TaRu3 (space group No. 221) / DFT (r2SCAN) / cell volume per atom: 14.5 Å^3/atom
Ti2PdCu2 (space group No. 71) / DFT (r2SCAN) / cell volume per atom: 14.1 Å^3/atom
NaCuTiS3 (space group Pnma) / DFT (r2SCAN) / cell volume per atom: 18.4 Å^3/atom
La2Cu2Pb (space group No. 65) / DFT (r2SCAN) / cell volume per atom: 24.9 Å^3/atom
B-tantala / DFT (r2SCAN) / cell volume per atom: 12.0 Å^3/atom; vs measured: Ta2O5 (Pmmm): volume 12.73 Å³/atom (diffraction)
Li2S2O7 (space group No. 62) / DFT (r2SCAN) / cell volume per atom: 11.9 Å^3/atom
HfGe (space group No. 62) / DFT (r2SCAN) / cell volume per atom: 18.1 Å^3/atom
Sr3SnCl8 (space group I4/mmm) / r²SCAN+rVV10 / cell volume per atom: 27.7 Å^3/atom